cubic WCuBa2O6 (Fm-3m), +1.2% shear strain between [110] and [001]; LDA; density of states within about 0.2 eV of the Fermi level 0.393 states/eV per atom; largest spin moment on one atom 0.000 μB
rhombohedral zinc germanium nitride (R3m); PET-MAD-S 1.6 (machine-learned potential); volume 12 Å³/atom [experiment: ZnGeN2 (Pna21): volume = 11.40 Å³/atom (diffraction)]
orthorhombic barium monosilicide (Cmcm); r²SCAN (remark: doubtful); mean Fermi velocity 3.293 10⁵ m/s
monoclinic ordered MoAs0.75P0.25 (C2), +0.5% biaxial strain in the (100) plane; LDA; longest distance from Mo to its first shell of neighbours 2.559 Å; strain normal to the (100) plane -0.281 %
CuZnSSe (P3m1), +1% biaxial strain in the (10-10) plane; GGA-PBE; density of states within about 0.2 eV of the Fermi level 0.491 states/eV per atom; mean Fermi velocity 3.792 10⁵ m/s; energy relative to the unstrained cell 1.144 meV/atom; mean in-plane stress, positive in tension 0.994 GPa
rhombohedral Ni3MgO4 (R-3m); MACE-MPA-0 (machine-learned potential); volume 10 Å³/atom
trigonal AlGa2As2Sb (P3m1), +0.5% uniaxial strain along [11-20]; LDA; energy relative to the unstrained cell 0.160 meV/atom; uniaxial stress, positive in tension 0.455 GPa
orthorhombic GeZrO4 (Cmmm); HSE; calculated band gap 3.1 eV
orthorhombic RuSr2O2S2 (Imm2), +1% uniaxial strain along [001]; GGA-PBE; calculated band gap 0.0 eV
tetragonal CdPbS2 (P4/mmm), on the lattice of SnCdS2; MACE-MPA-0 (machine-learned potential); bulk modulus 69 GPa
KYS2 (R-3m), at 3 GPa; RPBE; volume 26 Å³/atom [experiment: KYS2 (R-3m) at ambient pressure: volume = 25.54 Å³/atom (293 K, diffraction)]
cubic lithium bismuthide, +1.2% biaxial strain in the (001) plane; GGA-PBEsol; electron effective mass 0.36 m_e
zinc-blende ZnSe (F-43m); GGA-PBE (remark: doubtful); static dielectric constant 11 [experiment: static permittivity = 9 (radar frequency)]
rhombohedral ordered Sc0.5In0.5N (R-3m); WC; electron effective mass 0.70 m_e
B2 cobalt aluminide (Pm-3m); GGA-PBEsol (remark: doubtful: it includes the strain energy of another functional's geometry); energy relative to the P2/m structure -191.3 meV/atom
monoclinic ordered Ga0.25Al0.75N (Cm); r²SCAN; hole mass (harmonic mean over directions) 0.704 m_e
trigonal HgGe2Br6 (P-3m1); rVV10; volume 30 Å³/atom
wurtzite AlAs (P63mc); GGA-PBEsol (remark: without LO-TO splitting); highest zone-center phonon 357 cm-1 [experiment: AlAs (zinc blende, F-43m): highest zone-centre phonon = 363 cm⁻¹ (Raman)]
orthorhombic Ta2LiRbO6 (Amm2), -2% biaxial strain in the (001) plane; GGA-PBE; lattice constant a 7.814 Å; lattice constant b 5.564 Å; lattice constant c 5.894 Å; density 7.131 g/cm³; mean distance to the nearest neighbour 2.002 Å; shortest distance from Li to its first shell of neighbours 1.927 Å
hexagonal LaH2F (P6/mmm); SevenNet-0 (machine-learned potential); bulk modulus 70 GPa
monoclinic Nb3Ga3N8 (Pm); GGA-PBE; calculated smallest direct gap 2.016 eV
tetragonal ThSbTe (P4/nmm), +1% biaxial strain in the (001) plane; r²SCAN; density of states within about 0.2 eV of the Fermi level 0.388 states/eV per atom; energy relative to the unstrained cell 2.024 meV/atom; mean in-plane stress, positive in tension 1.139 GPa
trigonal CdMgPI (P3m1); PBEsol+D3(BJ); electron effective mass 0.09 m_e
tetragonal NiFe2Ru (P4/mmm), at 15 GPa; MACE-MPA-0 (machine-learned potential); volume 11 Å³/atom